## cubic boron monoarsenide (F-43m, #216)
DD-RSH-CAM results
calculated smallest direct gap: 4.125 eV
measured: smallest direct gap 4.12 eV (298 K, ellipsometry)

## BaSe₂Te (Cc, #9)
PBEsol+SOC results
calculated smallest direct gap: 1.548 eV

## Y₃InS₆ (R3, #146)
r2SCAN results
calculated smallest direct gap: 2.491 eV

## Rb₂SrCd₂S₄ (C2/m, #12), (001) in-plane biaxial strain of -2%
HSE06 results
calculated smallest direct gap: 2.889 eV

## Mg2Cd3SeTe4 (R3m), +2.4% biaxial strain in the (10-10) plane, other dimensions held
r2SCAN+rVV10 results
calculated smallest direct gap: 0.924 eV

## TiSnO4 (Cmmm)
DD-RSH-CAM results
calculated smallest direct gap: 4.418 eV

## silver(I) phosphate (P-3m1, #164), uniaxial ε_[11-20] = +1%, ε⊥ = 0
DD-PBE0 results
calculated smallest direct gap: 3.094 eV

## MgY2SiO6 (I4/m)
PBEsol results
calculated smallest direct gap: 3.711 eV

## CdZn₃Te₄ (Pm, #6), at the lattice parameters of MgZn₃Te₄
HSEsol+SOC results
calculated smallest direct gap: 1.581 eV

## BiSbSTe₂ (Cm, #8), uniaxial [010] strain of +2%
PBEsol+D3 results
calculated smallest direct gap: 0.294 eV

## gallium(I) chloride (C2/m, #12)
M08-SO results
calculated smallest direct gap: 2.518 eV

## B2PN (P-4m2)
HSE06 results
calculated smallest direct gap: 1.310 eV
Voigt–Reuss–Hill shear modulus: 231.6 GPa
VRH Young's modulus: 526.4 GPa
stiffness matrix element C11: 546.5 GPa
stiffness matrix element C12: 37.71 GPa
stiffness matrix element C13: 117.9 GPa

## HgO2 (Pa-3), at 10 GPa
LAK results
calculated smallest direct gap: 0.180 eV

## beta-B2O3 (Cmc21)
r2SCANh results
calculated smallest direct gap: 10.61 eV

## Mg₂SSe (R-3m, #166), biaxially strained by +1% in the (0001) plane, cell otherwise fixed
HSE06 results
calculated smallest direct gap: 3.662 eV
energy relative to the unstrained structure: 1.916 meV atom⁻¹
mean in-plane normal stress in the tension-positive convention: 1.754 GPa

## gallium orthovanadate (Cmcm, #63), at the lattice parameters of AlVO₄
HSE06 results
calculated smallest direct gap: 4.845 eV

## Sr2CuInO3Se (P4/nmm), on the lattice of Sr2CuInO3S
evGW0@r2SCAN results
calculated smallest direct gap: 1.872 eV
measured: unstrained Sr2CuInO3Se (P4/nmm): band gap 1.88 eV (powder, diffuse reflectance)

## Ti₂Se₃ (R-3c, #167), (0001) in-plane biaxial strain of +1%
HISS results
remark: doubtful
calculated smallest direct gap: 1.652 eV

## Cd₃AsClI₂ (Pm, #6), at the lattice parameters of Cd₃SbClI₂
rSCAN results
calculated smallest direct gap: 1.134 eV

## GaAl₂B₂N₅ (Imm2, #44)
PBEsol results
calculated smallest direct gap: 2.792 eV

## Mg₂PbGeAs₄ (I-4, #82)
mBJ+SOC results
calculated smallest direct gap: 0.870 eV

## Al2CS (P-4m2), +4.5% shear strain between [001] and [110]
HSE06 results
calculated smallest direct gap: 2.238 eV

## tin(IV) selenide (I-42d, #122), uniaxial ε_[110] = -4.5%, ε⊥ = 0
HSE06 results
calculated smallest direct gap: 2.258 eV
energy relative to the unstrained structure: 4.040 meV atom⁻¹
uniaxial stress (tension positive): -0.911 GPa
measured: unstrained SnSe2 (CdI2 type, P-3m1): smallest direct gap 1.62 eV (single crystal, 300 K, forbidden direct transitions, optical absorption edge)

## Li₂BaTiO₄ (I-42m, #121)
HSE06 results
calculated smallest direct gap: 6.301 eV